Mo3P (space group No. 121) | DFT-PBEsol | length of lattice vector a: 9.737 Å | c-axis length: 4.800 Å | density: 9.306 g/cc | ⟨d_NN⟩: 2.452 Å | distance from phosphorus to the closest atom in its first coordination shell: 2.422 Å | longest P–neighbour distance in the first coordination sphere: 2.494 Å; vs measured: a = 9.793, c = 4.825 Å (173 K, diffraction), density = 9.07 g/cm³ (α-V3S type, 298 K)